Task: estimate the DFT (r2SCAN) result for Rb2Ni2Si2O7 (P-31m).
Answer: total magnetic moment per atom 0.00 μB/atom

Task: estimate the mBJ result for KLaTi2O6 (Pmm2).
Answer: effective mass of electrons 1.03 m0

Task: estimate the HSE06@PBE result for Al3Sb2As (I-4m2).
Answer: calculated lowest direct bandgap 1.532 eV

Measurements on Ti (Im-3m) find a volume of 17.68 Å³/atom (298 K, diffraction).
Task: estimate the DFT (PBE) result for β-titanium.
Answer: mean atomic volume 17.3 Å³ per atom

Task: estimate the PET-OMAD-S+D3(BJ) (machine-learned potential) result for Mo4Se4TeS3 (Cm) (+1% uniaxial strain along [100]).
Answer: mean atomic volume 18.5 Å³ per atom

Q: What does GFN1-xTB (tight binding) give for ordered AlP0.75As0.25 (R3m)?
A: The Hill-averaged shear modulus GH is 35.45 GPa, the modulus of elasticity (Hill average) is 90.81 GPa, the single-crystal elastic constant C11 is 124.2 GPa, the single-crystal elastic constant C12 is 45.52 GPa, the single-crystal elastic constant C13 is 37.24 GPa and the single-crystal elastic constant C33 is 132.5 GPa.

As measured, Ge0.25Si0.75 (diamond-type random alloy, Fd-3m) has a highest zone-centre phonon of 502 cm⁻¹ (film, 300 K, Raman scattering).
Q: What does DFT (LDA) give for ordered Ge0.25Si0.75 (P3m1) (+2% (10-10) biaxial strain, out-of-plane dimension fixed) (remark: without LO-TO splitting)?
A: The highest-frequency Γ mode without LO–TO splitting is 484 cm⁻¹.

Q: What does PBE+D3(BJ) give for MoSSe (P-6m2)?
A: The mean atomic volume is 18.4 Å³ per atom.

Task: estimate the DFT (LDA) result for HfTe2 (hafnium(IV) telluride) (P-3m1).
Answer: mean atomic volume 27.5 Å³ per atom

Q: What does MEAM (force field) give for MnFe2Ni (P4mm) (remark: without LO-TO splitting)?
A: The highest-frequency Γ mode without LO–TO splitting is 253 cm⁻¹.

Task: estimate the DFT (PBE) result for ordered PbSn2S1.5Se1.5 (Pm) (uniaxial strain ∥ [001]: -1.5%).
Answer: calculated energy gap 0.00 eV

Q: What does DFT (PBEsol) give for TlBiCr2O6 (Pmm2)?
A: The formation enthalpy is -1.54 eV atom⁻¹.

Q: What does DFT (PBEsol) give for Sn3STe2 (P-3m1) (-2% uniaxial strain along [0001])?
A: The mean atomic volume is 28.2 Å³ per atom.

Q: What does DFT (PBEsol) give for ZrNb2N3 (P-3m1)?
A: The cell length a is 3.125 angstrom, the c lattice constant is 7.683 angstrom, the density is 8.153 g cm⁻³ and the ⟨dNN⟩ is 2.204 angstrom.

Q: What does DFT (PBEsol) give for ordered Mg0.5Zn0.5O (R3m) (-1.2% biaxial strain parallel to (0001)) (remark: without LO-TO splitting)?
A: The highest-frequency Γ mode without LO–TO splitting is 552 cm⁻¹.

As measured, InTe (Fm-3m) at ambient pressure has a volume of 29.22 Å³/atom (diffraction).
Task: estimate the SevenNet-l3i5 (machine-learned potential) result for indium(II) telluride-I (4 GPa).
Answer: mean atomic volume 28.8 Å³ per atom